First-principles data

Compound & Symmetry & System & Method & Remark & Mean atomic volume [Å³ per atom] & experiment \\
\hline
W$_2$Al & P4$_2$/mnm, tetragonal & (110)-plane biaxial strain: -0.5% & PBE & - & 15.3 & - \\
Ti4MoCAs4 & P3m1 & - & PET-OMat-S (machine-learned potential) & - & 15.5 & - \\
Au$_4$In$_3$Sn & Pmm2, orthorhombic & (010)-plane biaxial strain: -3% & PBE & - & 21.8 & - \\
ordered PdNiGe$_{0.5}$Si$_{1.5}$ & Pm, monoclinic & (010)-plane biaxial strain: +1.5% & LDA & - & 13.4 & - \\
TiW & Cmmm, orthorhombic & +3% uniaxial strain parallel to [010] & PET-MAD-S 1.6 (machine-learned potential) & - & 16.3 & - \\
Sn$_3$ZrSe$_6$Te$_2$ & Pm, monoclinic & - & r2SCAN+rVV10 & - & 28.1 & - \\
chlorine trifluoride (ClF$_3$) & Cmc2$_1$, orthorhombic & - & r2SCAN+rVV10 & doubtful: it relaxed to a cell whose proportions differ from the given one's by over 8% & 13.7 & ClF3 (P21/c): volume 16.09 Å³/atom (diffraction) \\
NaY$_2$CuS$_4$ & Cmcm, orthorhombic & +1.5% uniaxial strain parallel to [001] & r2SCAN & - & 21.8 & - \\
ordered Cd$_{0.5}$Hg$_{0.5}$S$_{0.5}$Te$_{0.5}$ & R3m, rhombohedral & (0001)-plane biaxial strain: +3% & PET-OMAD-S (machine-learned potential) & - & 30.7 & - \\
Al$_2$NAs & P3m1, trigonal & - & MACE-MPA-0 (machine-learned potential) & - & 16.0 & - \\
Pt2GeSi & Pmn21 & - & PBEsol & - & 15.6 & - \\
Ge5C & P3m1 & - & PBEsol & - & 19.2 & - \\
Pb3Zr2O7 & I4/mmm & - & PBEsol & - & 14.9 & - \\
NiMn & P4/mmm, tetragonal & - & LDA & doubtful: the run may have ended in a false, metastable or unconverged electronic or spin state & 10.4 & volume 11.89 Å³/atom (diffraction) \\
VMoN$_2$ & P$\bar{6}$m2, hexagonal & - & PBE & - & 9.4 & - \\
Ga3PAs2 & Cc & - & PET-OMat-S (machine-learned potential) & - & 22.8 & - \\
GePSe$_3$ & P2$_1$/c, monoclinic & - & PBE & - & 26.3 & - \\
Ti$_3$Pt$_3$Ge$_2$Si & I$\bar{4}$m2, tetragonal & (001)-plane biaxial strain: +1.5% & PBE & - & 17.8 & - \\
SnZnSeTe & P3m1, trigonal & - & PBE & - & 32.7 & - \\
NbReB4 & P-6m2 & - & PBE & - & 9.4 & - \\
ordered NiGe$_{0.5}$Si$_{0.5}$ & Pmn2$_1$, orthorhombic & -2.4% uniaxial strain parallel to [001] & PBE & - & 12.9 & - \\
θ-Al2O3 & C2/m & -1% biaxial strain in the (001) plane & PET-MAD-S 1.6 (machine-learned potential) & - & 9.2 & unstrained Al2O3 (C2/m): volume 9.37 Å³/atom (diffraction) \\
ordered Hf$_{0.25}$Zr$_{0.5}$Ti$_{0.25}$O$_2$ & I$\bar{4}$, tetragonal & (001)-plane biaxial strain: +1% & r2SCAN & - & 11.1 & - \\
ordered Ga$_{0.6}$Al$_{0.4}$N & I$\bar{4}$m2, tetragonal & - & r2SCAN & - & 11.0 & - \\
IrRh$_2$Sn & I4/mmm, tetragonal & +2.4% uniaxial strain parallel to [001] & PBE & - & 15.9 & - \\
LaMn$_4$In$_8$ & I4/mmm, tetragonal & - & PBEsol & - & 19.6 & - \\
AgNO2 & Imm2 & +1.2% uniaxial strain along [100] & rev-vdW-DF2 & - & 13.5 & unstrained AgNO2 (Imm2): volume 14.10 Å³/atom (diffraction) \\
ordered In$_{0.5}$Ga$_{0.5}$As & P3m1, trigonal & (0001)-plane biaxial strain: +0.8% & MACE-MPA-0 (machine-learned potential) & - & 27.2 & - \\
LiCrS$_2$ & C2/m, monoclinic & +0.5% uniaxial strain parallel to [001] & MACE-MPA-0 (machine-learned potential) & - & 16.1 & unstrained LiCrS2 (P-3m1): volume 15.57 Å³/atom (diffraction) \\
Pb$_3$SnSeTe$_3$ & P4/mmm, tetragonal & - & PET-OMAD-S (machine-learned potential) & - & 31.7 & - \\
ordered InTe$_{0.5}$Se$_{0.5}$ & R3m, rhombohedral & - & PBE+D3(BJ) & - & 32.1 & - \\
ordered Cs$_{0.5}$Li$_{0.5}$NbO$_3$ & R3m, rhombohedral & - & PBE & - & 14.3 & - \\